DFT results

[DFT-HSE06] Ga₄Se₄TeS (#44), 1 + 1 superlattice: median energy of the optical transitions = 6.350 eV
[DFT-r2SCAN] In₂CaSrBaSb₄ (#11), 2 + 2 superlattice: volume = 34 Å³ per atom
[PET-OMat-S (machine-learned potential)] NiFeGe₂ (#191), 1 + 1 superlattice: shear modulus (Hill average) = 66.77 GPa, Young's modulus (Hill average) = 171.0 GPa, elastic constant C11 = 233.7 GPa, elastic constant C12 = 111.1 GPa, elastic constant C13 = 60.77 GPa, elastic constant C33 = 239.2 GPa
[vdW-DF3-opt2] HfIrSi (Pnma): density of states within about 0.4 eV of the Fermi level = 0.516 states/eV per atom
[MS2] GaZnNi₂Pd₂Hf₂ (#115), 1 + 1 superlattice: density of states within about 0.4 eV of the Fermi level = 0.602 states/eV per atom
[DFT-r2SCAN] LiSmTe2 (R-3m): volume = 30 Å³ per atom
[LDA (VWN)] Sn₄CuNi (#123): density of states within about 0.4 eV of the Fermi level = 0.410 states/eV per atom
[DFT-r2SCAN] WMoBa₂O₈ (#13), 2 + 2 superlattice (remark: doubtful): hole mass (harmonic mean over directions) = 3.166 m_e
[DFT-PBEsol] Co₃Mn (#123): computed band gap = 0.0 eV
[SevenNet-0+D3(BJ) (machine-learned potential)] tetragonal scheelite BVO: volume = 13 Å³ per atom [experiment: BiVO4 (Pbcn): volume 13.51 Å³/atom (diffraction)]
[SevenNet-l3i5 (machine-learned potential)] TiGaRuIr (R-3m), 2 + 2 superlattice: bulk modulus = 238 GPa
[DFT-PBEsol] Al₃CuNiCo (#47), 1 + 1 superlattice: density = 6.076 g/cm³, mean distance to the nearest neighbour = 2.468 Å, lattice constant a = 2.875 Å, lattice constant b = 4.072 Å, lattice constant c = 12.24 Å, mean distance from Ni to its 8 nearest neighbours = 2.484 Å
[DFT-PBEsol] BaMg2AuCd (I4mm): energy of formation = -0.4 eV per atom
[MACE-MPA-0 (machine-learned potential)] InAgSTe (#160): volume = 30 Å³ per atom
[DFT-HSE06] SnCa₆GeO₂ (#51), 2 + 2 superlattice: energy of formation = -1.6 eV per atom
[PBEsol+D3(BJ)] AgCuBa₂Sb₂ (#187), 1 + 1 superlattice: computed band gap = 0.0 eV
[EV93] α-platinum dioxide (#164): mean electron mass = 0.97 electron masses
[DFT-r2SCAN] Ga₂Mn₂Se₅, freestanding sheet (remark: not the ground state): ionization potential = 4.1 eV
[r2SCAN0] gallium vanadate (#13): computed band gap = 3.8 eV
[AM05] In₂Ni (#140): volume = 18 Å³ per atom
[PET-OMat-S (machine-learned potential)] SnIn (#129), 4 + 4 superlattice (remark: doubtful: it relaxed to a cell whose proportions differ from the given one's by over 8%): volume = 28 Å³ per atom
[BEEF-vdW] TiTaRuNi3 (R3m): computed band gap = 0.0 eV
[MACE-MPA-0 (machine-learned potential)] Co3Ni3Pt2 (Pmmn), 2 + 2 superlattice: energy of formation = -0.1 eV per atom
[DFT-HSE06] Z-phase CrNbN: density of states within about 0.4 eV of the Fermi level = 0.287 states/eV per atom